DFT results

With r²SCAN+rVV10, we obtain for K₃NaSn₃Se₈ (P4/nbm, tetragonal) a heat of formation of -0.92 eV per atom. Calculations on Bi₂Mo₂O₉ (P2₁/c, monoclinic) with r²SCANh yield a heat of formation of -1.82 eV per atom. With HSE06, corrected for spin-orbit coupling, we obtain for calcium tantalum oxynitride (Pmc2₁, orthorhombic) a heat of formation of -2.48 eV per atom. Calculations on CsPbI2Br (Pnma) with vdW-DF-cx yield a heat of formation of -1.12 eV per atom. With revTPSS, we obtain for CuMnO2 (C2/m) a heat of formation of -1.18 eV per atom. Calculations on C15 GdIr₂ with BEEF-vdW yield a heat of formation of -0.78 eV per atom. When GdIr2 (Fd-3m) is measured, the formation enthalpy is -210 kJ/mol (powder, direct synthesis calorimetry). With DFT-LDA, we obtain for ilmenite-type manganese metatitanate a heat of formation of -2.61 eV per atom. In the lab, it shows a formation enthalpy of -1358.6 kJ/mol (pyrophanite, 298.15 K). Calculations on chalcopyrite magnesium silicon diphosphide with vdW-DF-cx yield a heat of formation of -0.43 eV per atom. With optB86b-vdW, we obtain for α-bismuth sesquioxide (P2₁/c, monoclinic) a heat of formation of -1.33 eV per atom. Experimentally, Bi2O3 (P21/c) has a formation enthalpy of -574 kJ/mol (monoclinic, 298 K). Calculations on Pd2HfIn (Fm-3m) with GGA-PBE yield a heat of formation of -0.68 eV per atom. With PBE+D3, we obtain for BaIn2O4 (P21/c) a heat of formation of -1.95 eV per atom. With r²SCANh, we obtain for tetragonal ferrous telluride a heat of formation of -0.24 eV per atom.